First-principles data

With PBEsol, we obtain for Pd substituting for Cu in Au3Cu (Pm-3m) (1 in 8) a density of states within about 0.4 eV of the Fermi level of 0.303 states/eV per atom. Calculations on PtAu<sub>7</sub> (Fm-3m) with r²SCAN yield a lattice constant a of 8.194 Å. With PBEsol, we obtain for a (010)-oriented surface of Hf<sub>2</sub>NbVN<sub>4</sub> (Cm) (7.8 Å thin film) a surface energy of 2.76 J/m². With PBEsol, we obtain for the (100) surface of CeRh2Sn2 (P4/nmm) (4.4 Å film) a mean distance to the nearest neighbour of 2.717 Å, a distance between the film's outermost nuclei of 3.323 Å and a shortest distance between two atoms of 2.695 Å. Calculations on an Ag-for-Ga substitution in MAX-phase Ta<sub>2</sub>GaC (1/8 substitution) with PBEsol yield a density of states within about 0.4 eV of the Fermi level of 0.355 states/eV per atom. Calculations on Hf<sub>6</sub>N<sub>2</sub>O (P-31m) with r2SCAN-L yield a density of states within about 0.4 eV of the Fermi level of 0.629 states/eV per atom. Calculations on the neutral C interstitial in Nb<sub>3</sub>Ru<sub>5</sub>Co<sub>2</sub>Ag<sub>2</sub> (Pm) (24-atom simulation cell) with PBEsol yield a largest shift of a host atom of 0.235 Å. Calculations on a Zr-for-In substitution in CuAl2-type AgIn<sub>2</sub> (1/16 substitution) with r²SCAN yield a lattice constant a of 6.859 Å, a lattice constant c of 5.659 Å, a mean distance from the doped site to its 15 nearest neighbours of 3.318 Å and a change in volume per atom of -1.430 %. With PET-OMat-S (machine-learned potential), we obtain for neutral Sn on the Au site (4-fold site) in BaAu<sub>2</sub>AlSn (P4/nmm) (pure-element reservoirs, 30-atom supercell) a formation energy of 0.53 eV. Calculations on a neutral Ag-site vacancy in Ca<sub>3</sub>Ag<sub>2</sub>Zn (Cmmm) (24-atom simulation cell) with PBEsol yield a density of states within about 0.4 eV of the Fermi level of 0.720 states/eV per atom. With LDA, we obtain for the (010) surface of CsH2I (Pmmn) (11.1 Å film) an electron affinity of 1.53 eV. Calculations on MoMnIrSi (F-43m) with r2SCAN+rVV10 (remark: doubtful) yield a density of states within about 0.2 eV of the Fermi level of 0.281 states/eV per atom, a mean Fermi velocity of 3.496 10⁵ m/s, a spin polarisation near the Fermi level of 67.60 % and a largest spin moment on one atom of 3.085 μB. Calculations on a (001)-oriented surface of Nb<sub>2</sub>B<sub>3</sub> (Cmcm) (9.3 Å thin film) with HSE06 yield a work function of 4.11 eV. With r²SCAN, we obtain for ordered ScHf<sub>0.5</sub>Zr<sub>0.5</sub>IrCo (P-4m2) (remark: doubtful: a missing or small moment may come from starting with too little spin, or none) a density of states within about 0.4 eV of the Fermi level of 0.731 states/eV per atom. Calculations on the (100) surface of YbAg2Si2 (I4/mmm) (8.3 Å film) with HSE06 (remark: doubtful: it includes the strain energy of another functional's geometry) yield a surface energy of 1.15 J/m². With HSE06, we obtain for a (110)-oriented surface of silver aluminate (AgAlO<sub>2</sub>) (I-42d) (8.7 Å thin film) an ionization energy of 6.76 eV. With WC, we obtain for a Sr-for-Mg substitution in MgW<sub>2</sub>O<sub>6</sub> (Pmn2<sub>1</sub>) (1/4 substitution) (remark: doubtful: it includes the strain energy of another functional's geometry) a substitution energy of -1.63 eV. Calculations on a P-for-O substitution (site 1 of 3) in a sheet of SnI<sub>2</sub>O<sub>6</sub>F<sub>2</sub> (1/18 substitution) with r2SCAN+rVV10 yield a theoretical widest gap near the Fermi level of 1.963 eV and a theoretical gap between filled and empty levels of 1.963 eV. Calculations on Co<sub>6</sub>NiPd (Pmm2) with PBEsol yield a magnetic moment of 1.34 μB per atom. Calculations on a neutral Ba interstitial in BaMnWO<sub>6</sub> (P312) (pure-element reservoirs, 27-atom supercell) with PBEsol yield a formation energy of -1.31 eV. With r2SCAN+SOC, we obtain for MnFeB8 (P2/m) a theoretical band gap of 0.00 eV. With HSE06, we obtain for a Sn-for-In substitution (site 3 of 3) in Au<sub>5</sub>Ag<sub>6</sub>In<sub>3</sub> (P3m1) (11.1% Sn substitution) a density of states within about 0.4 eV of the Fermi level of 0.249 states/eV per atom. Calculations on an Ag-for-Zn substitution (site 2 of 2) in MgZn<sub>2</sub>O<sub>3</sub> (P-3m1) (1/16 substitution) with r2SCAN+rVV10 yield a theoretical widest gap near the Fermi level of 0.985 eV and a theoretical gap between filled and empty levels of 0.000 eV. Experiment gives MgZn2O3 (alloy, P63mc) a band gap of 3.99 eV (film, optical transmission). Calculations on a (001)-oriented surface of AuSnSb (P2<sub>1</sub>3) (13.3 Å thin film) with r²SCAN yield a work function of 4.42 eV. Calculations on a P-for-O substitution (next to 4 La) in La<sub>2</sub>Ir<sub>2</sub>O<sub>7</sub> (Fd-3m) (1/28 substitution) with mBEEF yield a density of states within about 0.4 eV of the Fermi level of 0.358 states/eV per atom. With r2SCAN+rVV10+SOC, we obtain for a freestanding sheet of USb<sub>2</sub>O<sub>6</sub> (C2/m) (2 ML) a theoretical band gap of 1.68 eV. With HISS, we obtain for Nb3Zn (Pm-3n) a density of states within about 0.4 eV of the Fermi level of 0.925 states/eV per atom. With BLYP, we obtain for a (010)-oriented surface of Mg<sub>2</sub>ZnSi (Amm2) (9.7 Å thin film) a work function of 3.76 eV. Calculations on a Ni-for-Pd substitution in Y<sub>3</sub>Ir<sub>2</sub>Pd (C2/m) (1/4 substitution) with r²SCAN yield a substitution energy of 1.21 eV. Calculations on CaPtIn<sub>5</sub> (P4/mmm) with SG4 yield a density of states within about 0.4 eV of the Fermi level of 0.354 states/eV per atom. Calculations on Nb<sub>2</sub>CoIr<sub>5</sub> (I4/mmm) with r²SCAN yield a density of states within about 0.4 eV of the Fermi level of 0.474 states/eV per atom and an energy of mixing from NbIr3 and NbCo3 in the Pm-3m structure of 9.528 meV/atom. Calculations on a (100)-oriented surface of InAu<sub>3</sub>Sn (Pmmn) (3.7 Å thin film) with BLYP (remark: doubtful: it includes the strain energy of another functional's geometry) yield a surface energy of 0.29 J/m².